Simulation summary

| crystal | space group | system | theory | remark | result | lab value |
|---|---|---|---|---|---|---|
| orthorhombic ZnK₄P₂ | C222₁, #20 | - | DFT (r2SCAN) | - | electron band mass 0.28 mₑ | - |
| hexagonal NbBiSe₄ | P6̄m2, #187 | - | DFT-LDA | - | computed bandgap 0.00 eV | - |
| In5GaSb6 | Pm | - | revPBE | doubtful: it includes the strain energy of another functional's geometry | E_form -0.15 eV per atom | - |
| rhombohedral Al₄NiRhMo₂ | R3̄m, #166 | at 8 GPa | DFT (PBE) | - | average volume per atom 13.5 Å³/atom | - |
| tetragonal Hf₂BaSrO₆ | P4/mmm, #123 | - | DFT-LDA | - | average volume per atom 13.7 Å³/atom | - |
| tungsten(IV) telluride | - | sheet, uniaxial strain of +2% in the sheet plane, transverse to the shortest primitive vector | MS2 | - | computed bandgap 0.00 eV | - |
| RuCoNi2Si8 | P2/m | at 2.5 GPa | DFT (PBE) | - | average volume per atom 13.4 Å³/atom | - |
| alpha-quartz SiO2 | P3221 | -1% biaxial strain in the (0001) plane | DFT (PBEsol) | - | average volume per atom 12.6 Å³/atom | unstrained SiO2 (P3121): volume 12.62 Å³/atom (diffraction) |